crystal & symmetry & case & experiment & theory & volume [Å³/atom] \\
\hline
CuBiHfS4 & Imma & - & - & hybrid DFT (HSE06) & 22.5 \\
Ti2GeC & R-3m & - & - & vdW-DF3-opt2 & 13.3 \\
half-Heusler ScPdSb & - & (001)-plane biaxial strain: +0.5% & - & vdW-DF-C09 & 21.1 \\
L10 FePt & - & at a pressure of 3 GPa & FePt (P4/mmm) at ambient pressure: volume = 13.70 Å³/atom (diffraction) & MEAM (force field) & 13.2 \\
Al1 In4 P2 Sb3 & R3m & - & - & hybrid DFT (HSE06) & 29.9 \\
LaFeF6 & Fm-3m & -1.6% biaxial strain in the (110) plane & - & DFT (r2SCAN) & 19.1 \\
Cs1 I4 K2 Rb1 & P2/m & at a pressure of 2 GPa & - & DFT-PBEsol & 41.7 \\
As2 Cu1 Ga3 Te2 & P$\bar{4}$m2 & (110)-plane biaxial strain: +0.5% & - & HISS & 24.8 \\
Cl6 Rb2 Te1 & I4/m & - & Cl6 Rb2 Te1 (Fm-3m): volume = 29.66 Å³/atom (diffraction) & DFT (LDA) & 27.1 \\
As1 Nb1 P1 & P4/nmm & - & - & DFT-PBEsol & 15.8 \\
Ba2 Cu1 F1 O2 & R$\bar{3}$m & (0001)-plane biaxial strain: +1% & - & SevenNet-l3i5 (machine-learned potential) & 22.8 \\
As1 Li1 Sr1 & P6$_3$/mmc & - & As1 Li1 Sr1 (Pnma): volume = 23.13 Å³/atom (295 K, diffraction) & WC & 23.3 \\
Cs2 Pd1 Se2 & Immm & - & - & DFT (r2SCAN) & 32.7 \\
B6 Mg1 Nb2 & P6/mmm & - & - & hybrid DFT (HSE06) & 9.1 \\
Ga2 Pd1 Rh1 Ti2 & P$\bar{6}$m2 & - & - & DFT (r2SCAN) & 14.7 \\
RuW3CN3 & P-6m2 & - & - & DFT (r2SCAN) & 10.2 \\
Al2 C4 Ta3 Ti3 & P$\bar{3}$m1 & - & - & r2SCAN+SOC & 12.9 \\
Ag2GeTe2S & Cmc21 & at 2 GPa & - & PET-OMat-S+D3(BJ) (machine-learned potential) & 25.9 \\
Al4PAs3 & P3m1 & - & - & PET-OMat-S (machine-learned potential) & 22.8 \\
ordered PtGa$_{0.25}$Al$_{0.75}$ & P4/mmm & - & - & MS1 & 14.3 \\
β-TeO$_3$ & - & ε_[0001] = +1.5%, uniaxial & unstrained TeO3 (R-3c): volume = 11.27 Å³/atom (diffraction) & DFT (r2SCAN) & 11.5 \\
BAl3Sb4 & R3m & at 0.5 GPa & - & DFT-PBEsol & 26.1 \\
Sb3 Se2 Te1 Y6 & C2/m & - & - & DFT (r2SCAN) & 27.9 \\
SrCa2As2 & P-3m1 & +1.2% biaxial strain in the (0001) plane & - & optB88-vdW & 30.8 \\
Ag1 Ni2 W1 & P4/mmm & - & - & MACE-MPA-0 (machine-learned potential) & 14.0 \\
Pt1 W1 Zr6 & I4/mmm & - & - & hybrid DFT (HSE06) & 20.7 \\
Al3 Pd2 Y1 & P6/mmm & (10$\bar{1}$0)-plane biaxial strain: +3% & - & hybrid DFT (HSE06) & 18.2 \\
Mo1 N4 Nb1 Zr2 & Pmm2 & - & - & AM05 & 10.9 \\
Se1 Te5 & P1 & - & - & PET-OMAD-S (machine-learned potential) & 30.2 \\
ordered Ge$_{0.7}$Si$_{0.3}$ & R3m & (11$\bar{2}$0)-plane biaxial strain: +1.6% & - & DFT (r2SCAN) & 22.5 \\
L12 PtPd$_3$ & Pm$\bar{3}$m & (001)-plane biaxial strain: -3% & - & optB86b-vdW & 14.7 \\
RhIrAl2 & Fm-3m & - & - & DFT (r2SCAN) & 13.3 \\